Computed values

Task: estimate the PW91 result for ScAlN2 (space group P3m1).
Answer: calculated E<sub>g</sub> (direct) 3.292 eV

Task: estimate the HSE06@PBE result for HfSiC<sub>2</sub> (space group P3m1, no. 156) (-1.5% biaxial strain in the (0001) plane).
Answer: calculated E<sub>g</sub> (direct) 1.636 eV

Q: What does HSE06@PBE give for Mg2CdSe2S (space group Cmc21)?
A: The calculated E<sub>g</sub> (direct) is 3.044 eV.

Q: What does HSE06@PBE give for GeSi<sub>2</sub>O<sub>6</sub> (space group C2, no. 5) (-1% uniaxial strain along [001])?
A: The calculated E<sub>g</sub> (direct) is 6.678 eV.

Q: What does DFT (PBE) give for Pb2MgSe2Te (space group P-3m1) (+1.6% uniaxial strain along [0001])?
A: The calculated E<sub>g</sub> (direct) is 0.868 eV.

Q: What does HSE06@PBE give for ordered Ga<sub>0.5</sub>Al<sub>1.5</sub>O<sub>3</sub> (space group Cm, no. 8) (+1.6% uniaxial strain along [001])?
A: The calculated E<sub>g</sub> (direct) is 5.934 eV.
In the lab, Ga0.5Al1.5O3 (alloy, R-3c) shows a band gap of 7.88 eV (film, XPS energy-loss onset).

Q: What does mBJ give for MgScGaO<sub>4</sub> (magnesium scandium gallium oxide) (space group R3m, no. 160) (-0.8% biaxial strain in the (0001) plane)?
A: The calculated E<sub>g</sub> (direct) is 5.483 eV.

Task: estimate the DFT (PBEsol) result for Y2In2AlN5 (space group R-3m).
Answer: calculated E<sub>g</sub> (direct) 1.619 eV

Q: What does WC give for a sheet of HfSSe?
A: The calculated E<sub>g</sub> (direct) is 1.523 eV.

Q: What does HSE06@PBE give for HgSO4 (space group F-43m) (at 8 GPa)?
A: The calculated E<sub>g</sub> (direct) is 4.898 eV.

Task: estimate the optB88-vdW result for MgZnSSe (space group P3m1).
Answer: calculated E<sub>g</sub> (direct) 1.481 eV

Task: estimate the HSE06 hybrid DFT result for CsKPdBr<sub>4</sub> (cesium potassium palladium bromide) (space group Pmmm, no. 47).
Answer: calculated E<sub>g</sub> (direct) 2.570 eV